First-principles data

| formula | symmetry | functional | remark | result | observed |
|---|---|---|---|---|---|
| Sn3W(PO4)6 | R3, no. 146 | G0W0 with the Bethe-Salpeter equation (from r²SCAN) | - | theoretical G0W0+BSE optical gap 4.04 eV; lowest direct exciton energy (G0W0+BSE) 4.07 eV; theoretical binding energy of the exciton associated with the optical gap 1.48 eV | - |
| strontium pyrotantalate | Cmcm, no. 63 | G0W0 with the Bethe-Salpeter equation (from r²SCAN) | - | theoretical G0W0+BSE optical gap 4.60 eV; lowest direct exciton energy (G0W0+BSE) 4.63 eV; theoretical binding energy of the exciton associated with the optical gap 0.52 eV | band gap 4.6 eV (powder) |
| Nd(OH)2F | P2_1/m, no. 11 | G0W0 with the Bethe-Salpeter equation (from r²SCAN) | 4f levels left out | theoretical G0W0+BSE optical gap 6.84 eV; lowest direct exciton energy (G0W0+BSE) 6.84 eV; theoretical binding energy of the exciton associated with the optical gap 0.86 eV | - |
| barium tellurite | P2_1/m, no. 11 | G0W0 with the Bethe-Salpeter equation (from r²SCAN) | - | theoretical G0W0+BSE optical gap 4.08 eV; lowest direct exciton energy (G0W0+BSE) 4.08 eV; theoretical binding energy of the exciton associated with the optical gap 0.70 eV | optical gap 3.8 eV (from a Tauc plot for direct transitions, at an unstated temperature, by diffuse reflectance, on a powder) |
| Sr2AgTaO6 | P2_1/m, no. 11 | G0W0 with the Wannier-Mott model (from r²SCAN) | estimated for the indirect exciton, with the direct one at 1.31 eV, and with the binding by the Wannier-Mott model | theoretical G0W0+BSE optical gap 1.14 eV | - |
| lithium selenate | P2_1/c, no. 14 | G0W0 with the Bethe-Salpeter equation (from r²SCAN) | estimated for the indirect exciton, with the direct one at 3.97 eV | theoretical G0W0+BSE optical gap 3.80 eV | - |
| gamma-Bi2MoO6 | - | G0W0 with the Bethe-Salpeter equation (from r²SCAN) | - | theoretical G0W0+BSE optical gap 3.26 eV; lowest direct exciton energy (G0W0+BSE) 3.31 eV; theoretical binding energy of the exciton associated with the optical gap 0.47 eV | optical gap 2.84 eV (γ, powder, direct-gap Kubelka-Munk plot, 16 nm crystallites, diffuse reflectance) |
| SrMo5O8 | P2_1/c, no. 14 | G0W0 with the Wannier-Mott model (from r²SCAN) | with the binding by the Wannier-Mott model | theoretical G0W0+BSE optical gap 0.56 eV; lowest direct exciton energy (G0W0+BSE) 0.56 eV | - |